Computed values

ScMnNiPt (space group F-43m) by HISS -> net magnetization 1.50 μ_B/atom
PbRuTeO6 (space group P312), -1% biaxial strain in the (0001) plane by HSE06 hybrid DFT -> net magnetization 0.22 μ_B/atom
Na3MnH6 (space group R-3), -3.6% biaxial strain in the (11-20) plane by TASK -> net magnetization 0.40 μ_B/atom
Cu2Fe2Te3S (space group C2) by DFT (PBEsol) (remark: not the ground state) -> net magnetization 0.61 μ_B/atom
Gd2In (space group P63/mmc) by DFT (PBEsol) -> net magnetization 5.00 μ_B/atom
TiVS2Se2 (space group P-3m1) by r2SCAN+D3(BJ)+SOC -> net magnetization 0.17 μ_B/atom
inverse Heusler Fe2CoSi, +0.75% biaxial strain in the (001) plane by DFT (PBEsol) -> net magnetization 1.22 μ_B/atom; vs lab value: unstrained Fe2CoSi (inverse Heusler Xa (Hg2CuTi type), F-43m): saturation moment per atom 1.248 μB
Mn3Si (space group Fm-3m) by vdW-DF-cx -> net magnetization 0.32 μ_B/atom
rhombohedral BiFeO3, -1% biaxial strain in the (0001) plane by r2SCAN meta-GGA -> net magnetization 0.00 μ_B/atom; vs lab value: BiFeO3 (perovskite): saturation moment per atom 0.01 μB (in a saturating field, 5 K, weak ferromagnetism of canted antiferromagnet, epitaxial film, SQUID magnetometry)
MnPt8 (space group I4/mmm), +4.5% shear strain between [100] and [001] by r2SCAN meta-GGA -> net magnetization 0.58 μ_B/atom
Mg6LaTi (space group P4/mmm) by HSE06 hybrid DFT (remark: not the ground state) -> net magnetization 0.14 μ_B/atom
TiCoRuCu (space group F-43m) by HSE06 hybrid DFT -> net magnetization 0.45 μ_B/atom
FePt2Hg (space group P4/mmm), on the lattice of FePt2Zn by HSE06 hybrid DFT -> net magnetization 1.02 μ_B/atom
FeSn2 (space group P4/mmm) by DFT (PBEsol) -> net magnetization 0.36 μ_B/atom
rhombohedral perovskite PrNiO3 by HSE06 hybrid DFT -> net magnetization 0.60 μ_B/atom
L21 Co2FeAl, -2.4% uniaxial strain along [001] by HSE06 hybrid DFT -> net magnetization 1.26 μ_B/atom; vs lab value: unstrained Co2FeAl (Fm-3m): saturation moment per atom 1.32 μB (low temperature compared to Tc, SQUID magnetometry)
Y6Co4NiPd (space group I4/mmm) by HSE06 hybrid DFT -> net magnetization 0.19 μ_B/atom
Mn3Pb (space group P63/mmc) by HSE06 hybrid DFT -> net magnetization 3.23 μ_B/atom
VPt3 (space group Pm-3m), -2% uniaxial strain along [111] by DFT (PBEsol) (remark: doubtful) -> net magnetization 0.31 μ_B/atom; vs lab value: unstrained VPt3 (Cu3Au type, Pm-3m): saturation moment per atom 0.0253 μB (atomically ordered)
AuBe5-type ZrNi5 (space group F-43m) by DFT (PBEsol) -> net magnetization 0.08 μ_B/atom
orthorhombic CuGeO3 (space group Pmma), -0.5% uniaxial strain along [010] by TPSSh (remark: not the ground state) -> net magnetization 0.20 μ_B/atom
CsCl-type FeAl by DFT (PBEsol) -> net magnetization 0.36 μ_B/atom
Fe4Pd6ZnAg (space group I4/mmm) by AM05 -> net magnetization 1.14 μ_B/atom
Sr3CoO6 (space group C2/m) by DFT-LDA -> net magnetization 0.30 μ_B/atom
Ba2Cu2CoO2Se2 (space group I4/mmm) by SCAN+rVV10 -> net magnetization 0.30 μ_B/atom
Ba2ErPO6 (space group Fm-3m), +1.6% uniaxial strain along [110] by HSE06 hybrid DFT -> net magnetization 0.30 μ_B/atom
Sr2Mn2OS2F2 (space group I4/mmm) by HISS -> net magnetization 0.00 μ_B/atom
Fe3Ni3Zn2C2 (space group Fmmm) by r2SCAN+rVV10 -> net magnetization 0.70 μ_B/atom
Sr2Fe2OS2Cl2 (space group I4/mmm), +2% uniaxial strain along [001], other dimensions held by r2SCAN+rVV10 -> net magnetization 0.89 μ_B/atom
ReFeB2 (space group Amm2) by SCAN -> net magnetization 0.54 μ_B/atom
BaCaV2Ni2Sb4 (space group C222) by AM05 -> net magnetization 0.24 μ_B/atom
MnCuZn6 (space group P4/mmm), -1% biaxial strain in the (001) plane by r2SCAN meta-GGA -> net magnetization 0.43 μ_B/atom